DFT results

Crystal, Space group, Theory, V/N [Å^3/atom], experiment
ScAl(PO4)2, I-4m2, DFT (r2SCAN), 9.7, -
Tl2HfCl6, R-3, r2SCAN+rVV10, 27.0, -
Pd3Po2, R32, DFT (r2SCAN), 23.1, -
Li7(CN2)3(N3), P-1, DFT (r2SCAN), 11.2, -
SmAl3(BO3)4, R32, DFT (r2SCAN), 9.1, -
Ti2CdC MAX phase, -, r2SCAN+rVV10, 14.8, -
CaYSi4, P6/mmm, DFT (r2SCAN), 19.7, -
inverse perovskite Ca3PbO, -, r2SCAN+rVV10, 22.4, volume 22.77 Å³/atom (diffraction)
NiCrO4 (nickel(II) chromate), Cmcm, r2SCAN+rVV10, 11.1, volume 11.51 Å³/atom (diffraction)
Heusler Ni2TiIn, -, DFT (r2SCAN), 13.9, -
sodium tin phosphide (NaSnP), R3m, r2SCAN+rVV10, 25.6, -
Th2Co2Sn intermetallic, Cmmm, DFT (r2SCAN), 22.2, -
Li4(O2)F3, P-6m2, DFT (r2SCAN), 8.3, -
yttrium iridium carbide (YIrC2), Amm2, DFT (r2SCAN), 13.6, -
Cs3PO4 (cesium orthophosphate), Pmmn, DFT (r2SCAN), 21.9, -
Ag2TiO3, C2/m, DFT (r2SCAN), 13.2, Ag2TiO3 (C2/c): volume 13.18 Å³/atom (diffraction)